Computed values

[r²SCAN] AgBr (F-43m): average volume per atom = 30 Å³/atom [experiment: AgBr (Fm-3m): volume = 24.07 Å³/atom (diffraction)]
[PBE+D3] AgGaTe2 (I-42d): average volume per atom = 31 Å³/atom [experiment: volume = 29.51 Å³/atom (diffraction)]